Simulation summary

DFT (PBEsol) predicts that Mg$_2$BeSe$_2$Te [P3m1] has a bulk modulus B$_0$ of 51 GPa.
SevenNet-l3i5 (machine-learned potential) predicts that Sr2UZnO6 [Fm-3m] has a bulk modulus B$_0$ of 113 GPa.
PET-OMat-S (machine-learned potential) predicts that AlNi$_2$Pd [P4/mmm] has a bulk modulus B$_0$ of 179 GPa.
PET-OMat-S (machine-learned potential) gives BaSrNi2Rh4In8 [P2/m] a bulk modulus B$_0$ of 59 GPa.
PET-OMat-S (machine-learned potential) gives wurtzite zinc sulphide a bulk modulus B$_0$ of 73 GPa. In experiments on it, the bulk modulus is 76 GPa (single crystal).
DFT (PBEsol) predicts that Al$_5$InAs$_3$Sb$_3$ [P3m1] has a bulk modulus B$_0$ of 59 GPa.
DFT (PBEsol) gives AlB2-type molybdenum diboride a bulk modulus B$_0$ of 320 GPa. Experimentally, it has a bulk modulus of 317 GPa (powder, synchrotron XRD in a diamond anvil cell to 32.1 GPa).
DFT (PBEsol) predicts that PtRuW$_2$ [Pmmm] has a bulk modulus B$_0$ of 325 GPa.